Computed values

- Ag2 Ge1 Pb1 Te4 (space group No. 40): PBEsol cell volume per atom 29.8 A^3/atom
- Ga3V3N8 (space group Pm): PET-OMat-S (machine-learned potential) cell volume per atom 12.9 A^3/atom
- Sn2SeTe3 (space group Imm2): rev-vdW-DF2 cell volume per atom 32.0 A^3/atom
- Co3Ni4Si4 (space group P3m1): MACE-MPA-0 (machine-learned potential) cell volume per atom 11.4 A^3/atom
- BaCaCd2O4 (space group P4/mmm): PBE cell volume per atom 16.6 A^3/atom
- In4P2AsSb (space group Cm): LDA cell volume per atom 27.6 A^3/atom
- ST12 germanium: PET-MAD-S 1.6 (machine-learned potential) cell volume per atom 20.8 A^3/atom; vs experiment: volume 20.45 Å³/atom (diffraction)
- Hf1 La1 Na1 O6 Ti1 (space group No. 216): MACE-MPA-0 (machine-learned potential) cell volume per atom 12.8 A^3/atom
- NiAs-type molybdenum mononitride (space group No. 194), [1-100] axis strained uniaxially by +1.5%: PBE cell volume per atom 10.1 A^3/atom; vs experiment: unstrained MoN (P63mc): volume 10.01 Å³/atom (diffraction)
- magnesium germanium nitride (space group No. 160), (0001) plane strained biaxially by +2%: PET-OMAD-S (machine-learned potential) cell volume per atom 12.4 A^3/atom
- Al2 As4 B1 Ga1 (space group No. 6): PBE cell volume per atom 21.0 A^3/atom
- potassium iodide (space group No. 225), at a pressure of 4.5 GPa: PET-OMat-S (machine-learned potential) cell volume per atom 36.5 A^3/atom; vs experiment: KI (Fm-3m) at ambient pressure: volume 43.78 Å³/atom (diffraction)
- CdSnPAs (space group R3m), -2.4% uniaxial strain along [0001]: PBE+D3 cell volume per atom 27.4 A^3/atom
- intermetallic MnCo₄Ni₃ (space group No. 115), [001] axis strained uniaxially by -1%: MACE-MPA-0 (machine-learned potential) cell volume per atom 11.2 A^3/atom
- ordered InAs₀.₇₅P₀.₂₅ (space group No. 215): PBE cell volume per atom 28.8 A^3/atom
- Ga4SeS3 (space group P3m1): LDA cell volume per atom 21.5 A^3/atom